Cu2SrGe2(100) surface (space group No. 139), 4.2 Å slab | MACE-MPA-0 (machine-learned potential) | surface energy: 0.83 J/m2
Hf4CN3 (space group No. 221) | SevenNet-0 (machine-learned potential) | bulk modulus: 258 GPa
Ga(010) surface (space group No. 64), 15.3 Å slab | LDA | density of states within about 0.2 eV of the Fermi level: 0.478 states/eV per atom
MgZn2O3 (space group Imm2) | PBE | lattice constant a: 3.275 Å | lattice constant b: 9.791 Å | lattice constant c: 4.594 Å | density: 4.578 g/cm³ | mean distance to the nearest neighbour: 1.991 Å | shortest distance between two atoms: 1.982 Å
Zintl phase InNa(001) surface, 9.3 Å slab | PBE | work function: 2.98 eV
ordered Na2S0.5Se0.5(101) surface (space group No. 123), 3.8 Å slab | PBE+D3(BJ) | electron affinity: 1.76 eV
rutile TiO2 (space group No. 136), vanadium atom occupying a Ti lattice site, 1/8 substitution | PBEsol (remark: doubtful) | substitution energy: 2.34 eV
ordered Sn0.5Ge0.5(10-10) surface (space group No. 186), H-capped slab of thickness 3.7 Å | LDA | calculated band gap: 1.27 eV
rocksalt ZrN | rev-vdW-DF2 | density of states within about 0.2 eV of the Fermi level: 0.331 states/eV per atom | mean Fermi velocity: 10.27 10⁵ m/s
Cs2HF (space group R-3m), (11-20) surface, 8.6 Å film | PBEsol | surface energy: 0.21 J/m2
marcasite RuP2(100) surface, 5.1 Å slab | PBE+D2 (remark: doubtful: it includes the strain energy of another functional's geometry) | surface energy: 2.82 J/m2
Ti2CSi (space group Pmn21) | PBE | volume: 12.4 Å³/atom
Ga3PAsSb (space group No. 156), Si atom occupying a Sb lattice site, 1/4 substitution | PBEsol | substitution energy: 0.23 eV
MgSiO3(100) surface (space group No. 12), 18.9 Å slab | HSE06@PBE | calculated smallest direct gap: 6.427 eV [measured: bulk MgSiO3 (enstatite, Pbca): band gap 8.8 eV (300 K, normal-incidence specular reflectance)]
CrB4 (space group Pnnm), (010) surface, 8.2 Å film | PBEsol | surface energy: 4.49 J/m2
monoclinic WP2 | PBEsol | volume: 14.4 Å³/atom [measured: volume 14.60 Å³/atom (diffraction)]
α-Cr | PBEsol | lattice constant a: 2.816 Å | density: 7.734 g/cm³ | mean distance to the nearest neighbour: 2.439 Å | shortest distance between two atoms: 2.439 Å [measured: a = 2.885 Å (bcc, 293 K), density 7.19 g/cm³ (wrought metal)]
AuKS (space group No. 63), neutral S vacancy defect, 24-atom simulation cell, with respect to the elemental phases | r2SCAN | formation energy: 2.47 eV
GaTh2(101) surface (space group No. 140), 9.1 Å slab | LDA (VWN) (remark: doubtful: it includes the strain energy of another functional's geometry) | surface energy: 1.43 J/m2
AuNa2KO (space group No. 123) | MACE-MPA-0 (machine-learned potential) (remark: doubtful: the cell and its end members may not have kept one structure) | energy of mixing from K3AuO and Na3AuO in the Pm-3m structure: 11.04 meV/atom
NiCoRu (space group No. 156) | PBEsol | density of states within about 0.2 eV of the Fermi level: 1.479 states/eV per atom | mean Fermi velocity: 2.868 10⁵ m/s | spin polarisation near the Fermi level: -19.99 % | largest spin moment on one atom: 1.509 μB
ordered W0.25Mo0.75N (space group No. 187), B atom occupying a N lattice site (next to 3 Mo and 3 W), 1/16 substitution | PET-MAD-S 1.6 (machine-learned potential) | substitution energy: 0.25 eV
T′-CuLa2O4(100) surface (space group No. 139), 9.9 Å slab | PBEsol | mean distance to the nearest neighbour: 2.135 Å | distance between the film's outermost nuclei: 8.061 Å | shortest distance between two atoms: 1.860 Å
MgSiN2(10-10) surface (space group No. 166), 6.5 Å slab | PBEsol | mean distance to the nearest neighbour: 1.893 Å | distance between the film's outermost nuclei: 6.687 Å | shortest distance between two atoms: 1.723 Å